| Formula | Space group | System | Method | Remark | Result | experiment |
|---|---|---|---|---|---|---|
| Ag1 F6 Ga1 Sn1 | P3 | -3% (0001) biaxial strain | PBEsol+D3(BJ) | doubtful: this method may have relaxed the cell to another structure than the given one | atomic volume 12 A^3/atom | - |
| As4 Ga7 Sb3 | R3m | 2 GPa | r2SCAN | without LO-TO splitting | highest-frequency Γ mode without LO–TO splitting 272 cm-1 | - |
| Ga1 N8 Sc7 | P4/mmm | - | r2SCAN | - | atomic volume 11 A^3/atom | - |
| LiMgPdSn-type MnFeCoSi | - | - | BEEF-vdW | - | ΔH_f -0.4 eV/atom | - |
| Mg2 S2 Te3 Zn3 | R3m | - | PBEsol | doubtful | total (electronic + ionic) dielectric constant 10 | - |
| Ca4 Cs2 K1 Rb1 Sb4 | I4mm | -1.5% strain along [100], no Poisson relaxation | r2SCAN | - | lowest optical-branch frequency at the BZ center (negative for an imaginary mode) 37.60 cm-1; mean high-frequency relative permittivity 5.506; long-wavelength index of refraction (isotropic average) 2.346 | - |
| Al4 S2 Si1 Sn1 | I-4 | - | DD-RSH-CAM | - | calculated VBM–CBM gap 1.3 eV | - |
| Be1 Mg4 Se2 Te3 | Imm2 | - | MACE-MPA-0 (machine-learned potential) | - | atomic volume 29 A^3/atom | - |
| Zr2SiPTe2 | P-4m2 | - | HSE06+D3(BJ) | - | average DOS within approximately ±0.2 eV of the Fermi level 0.192 states/eV per atom; Voigt–Reuss–Hill shear modulus 54.56 GPa; Hill-averaged Young's modulus 130.6 GPa; elastic constant C11 199.2 GPa; elastic constant C12 42.69 GPa; elastic constant C13 44.39 GPa | - |
| Cd4 Mg1 O5 | I-4 | - | MACE-MPA-0 (machine-learned potential) | without LO-TO splitting | highest-frequency Γ mode without LO–TO splitting 476 cm-1 | - |
| TiCuGa2 | C2/m | - | SOGGA11 | - | average DOS within approximately ±0.4 eV of the Fermi level 0.466 states/eV per atom | - |
| B1 indium(III) phosphide | - | - | PBEsol | - | average DOS within approximately ±0.2 eV of the Fermi level 0.531 states/eV per atom; avg. Fermi velocity v_F 7.500 10⁵ m/s; Voigt–Reuss–Hill shear modulus 39.53 GPa; Hill-averaged Young's modulus 102.7 GPa; elastic constant C11 174.2 GPa; elastic constant C12 40.92 GPa | InP (F-43m): shear modulus 33 GPa, Young's modulus 86 GPa |
| Cd1 Hg2 Mg1 Se4 | I-42m | - | PBEsol | - | atomic volume 28 A^3/atom | - |
| Cr1 N1 Y2 | R-3m | -1.5% (0001) biaxial strain | r2SCAN | - | a-axis length 3.398 angstrom; c 23.96 angstrom; density ρ 5.070 g/cc; average distance from each atom to its closest neighbor 2.616 angstrom; distance from chromium to the closest atom in its first coordination shell 3.268 angstrom; longest Cr–X distance (X = first-shell neighbor) 3.398 angstrom | - |
| Rh3 Sb1 Zn2 | P-3m1 | uniaxial strain ε = +1% along [11-20] | PBEsol | - | average DOS within approximately ±0.2 eV of the Fermi level 0.551 states/eV per atom; E_strained − E_unstrained 0.720 meV atom⁻¹; stress along the uniaxial loading direction (positive for tension) 1.566 GPa | - |
| Al3 In1 S6 | Cm | +1% (001) biaxial strain | PBEsol | without LO-TO splitting | highest-frequency Γ mode without LO–TO splitting 509 cm-1 | - |
| Ag1 Cd1 Cu1 Se4 Sn1 | I-4 | - | HSE06 | - | calculated VBM–CBM gap 0.7 eV | - |
| Ni5AuSn6 | R-3 | -2.25% biaxial strain in the (0001) plane, other dimensions held | PBEsol+DMFT | - | calculated VBM–CBM gap 0.0 eV | - |
| Cd3 Mg2 S5 | R-3m | +2% (10-10) biaxial strain, out-of-plane dimension fixed | r2SCAN | - | total (electronic + ionic) dielectric constant 29 | - |
| AgCu2Sn4 | R-3m | - | SevenNet-0 (machine-learned potential) | - | ΔH_f 0.0 eV/atom | - |
| As1 Ga3 In1 P3 | R3m | -0.5% (0001) biaxial strain | GFN1-xTB (tight binding) | - | E_strained − E_unstrained 0.487 meV atom⁻¹; half-trace of the in-plane stress tensor (compression negative) -0.680 GPa | - |
| Ag1 Ba1 Ge1 Sr1 | R3m | - | PET-MAD-S 1.6 (machine-learned potential) | - | ΔH_f -0.5 eV/atom | - |
| In1 Pd1 Rh1 Y1 | F-43m | - | r2SCAN | - | average DOS within approximately ±0.2 eV of the Fermi level 0.644 states/eV per atom; avg. Fermi velocity v_F 5.076 10⁵ m/s; isotropically averaged Drude plasma energy 5.418 eV; ⟨ρλ⟩ (orientational average) 10.17 10⁻¹⁶ Ω m² | - |
| As1 Be2 P3 Sn2 | C2 | -1.2% (001) biaxial strain | SevenNet-0+D3(BJ) (machine-learned potential) | - | atomic volume 20 A^3/atom | - |
| Li3 S1 Sb1 Se3 | Cm | - | vdW-DF3-opt2 | doubtful | hole conductivity effective mass (directional harmonic mean) 0.637 m0 | - |
| ScMoN3 | Ama2 | - | r2SCAN | without LO-TO splitting | highest-frequency Γ mode without LO–TO splitting 921 cm-1 | - |
| 3R-TaSe2 | R3m | +4.5% shear strain between [1-100] and [11-20] | HSEsol | - | calculated VBM–CBM gap 0.0 eV | unstrained TaSe2 (R3m): band gap 0 eV (a metal, no gap) |
| AgZnAlS3 | Cm | on the lattice of AgZnGaS3 | HSE06 | without LO-TO splitting | highest-frequency Γ mode without LO–TO splitting 474 cm-1 | - |
| Ge1 Na1 P1 | R3m | - | LDA | - | atomic volume 21 A^3/atom | - |
| Mn2 Os1 Sn1 | F-43m | - | LDA | doubtful | ΔH_f 0.3 eV/atom | - |
| GeSi7 | Cm | - | r2SCAN | - | density ρ 2.739 g/cc; average distance from each atom to its closest neighbor 2.357 angstrom; a-axis length 12.81 angstrom; lattice constant b 3.865 angstrom; c 6.693 angstrom; ∠(a, c) of the conventional cell 100.0 ° | - |
| Rb2SrIn | P4/mmm | on the lattice of Ba2SrIn | PBEsol | - | isotropically averaged Drude plasma energy 3.213 eV; intraband plasma frequency ω_p (E ∥ ab) 3.563 eV; Drude plasma frequency for light polarized along c 2.362 eV; ⟨ρλ⟩ (orientational average) 18.96 10⁻¹⁶ Ω m²; ρ_0λ within the basal plane 15.84 10⁻¹⁶ Ω m²; c-axis resistivity–mean free path product 31.30 10⁻¹⁶ Ω m² | - |